Computed values

GaGe2Bi (I-42d) by PET-OMat-S (machine-learned potential) → volume 28.8 Å³ per atom
Ir4Ni (I4/m) by DFT (r2SCAN) → volume 13.6 Å³ per atom
AsN3Nb3Ta (Pmm2) by HISS+SOC → volume 12.2 Å³ per atom
MgZrN2 (Pnma) by PET-OMat-S (machine-learned potential) → volume 13.5 Å³ per atom
SrNiAuZn2 intermetallic (Cmcm) by DFT (PBEsol) → volume 18.9 Å³ per atom
CdGeK2O4 (I-4) by SevenNet-l3i5 (machine-learned potential) → volume 17.6 Å³ per atom
S5SeTeZn7 (R3m) by MACE-MPA-0 (machine-learned potential) → volume 18.0 Å³ per atom
Zr2TaRh (P4/mmm) by rev-vdW-DF2 → volume 18.7 Å³ per atom
TiSnS4 (titanium tin sulfide) (P3m1), -2% equibiaxial strain in (0001) by PET-OMat-S+D3(BJ) (machine-learned potential) → volume 20.2 Å³ per atom
CdSe (cadmium selenide) (R3m) by SCAN+rVV10 → volume 28.4 Å³ per atom; vs experimental value: CdSe (P63mc): volume 28.05 Å³/atom (diffraction)
Co2Ge2Si (P-3m1) by DFT (PBEsol) → volume 12.8 Å³ per atom
Sr2SeTe (R-3m) by DFT (PBEsol) → volume 32.8 Å³ per atom
BaAg2Br8 (barium silver bromide) (I422), uniaxial strain ε = +2% along [110] by PET-MAD-S 1.6 (machine-learned potential) (remark: doubtful: it relaxed to a cell whose proportions differ from the given one's by over 8%) → volume 34.3 Å³ per atom
wolframite-type ScNbO4 (P2/c), -2% uniaxial strain along [001] by DFT (r2SCAN) → volume 11.5 Å³ per atom
SrPtZn intermetallic (P63/mmc) by DFT (PBEsol) → volume 22.8 Å³ per atom
Ta3Ru intermetallic (Immm) by DFT (PBEsol) → volume 16.5 Å³ per atom